At the GGA-PBE level, Li₄Y₃Si₄ (No. 71) shows a ΔE_f of -0.58 eV atom⁻¹.
According to HSE06, high-temperature monoclinic BiPO₄ has a calculated E_g of 5.39 eV. In the lab, it shows an optical gap of 4.2 eV (from a Tauc plot for an indirect gap, at an unstated temperature, by diffuse reflectance, on a powder).
According to PBEsol+DMFT at 600 K, paramagnetic, MgCoO₂ (No. 166) (double counting: following, kelvin: 600) has an E_g (DMFT, paramagnetic) of 4.4 eV, a largest long-time local moment (z component, paramagnetic DMFT) of 2.9 μB and a largest DMFT instantaneous local moment m_inst along the spin quantisation axis of 2.90 μB.
At the r²SCAN level, Mn₄Pd₅Sn₄ (No. 215) shows a site magnetic moment (max.) of 4.13 μB, a magnetisation μ_0M of 0.79 T, an abs(P(E_F)) of 19 % and an energy by which FM order is favored over the best competing order of 5 meV per magnetic atom.
According to r²SCAN, TiFe2P (Fm-3m) has a net spin moment of 0.00 μB/atom.
At the r²SCAN level, Bi₂CoHfO₆ (No. 14) shows a mass per unit volume of 9.65 g/cc, an E_hull (compound itself excluded from the hull) of 96 meV atom⁻¹ and a cohesive energy (E_coh) of 5.20 eV atom⁻¹.
At the the RPA on formation and cohesion (on PBEsol's orbitals) level, Cs2SiF6 (Fm-3m) shows a RPA energy of formation ΔE_f of -3.34 eV atom⁻¹ and a RPA cohesive energy of 4.37 eV atom⁻¹. When it is measured, the formation enthalpy is -2801 kJ/mol (298 K).
According to r2SCAN+U, Mg₄Ni₂U₂O₁₁ (No. 139) has a volume of 12.5 Å^3/atom.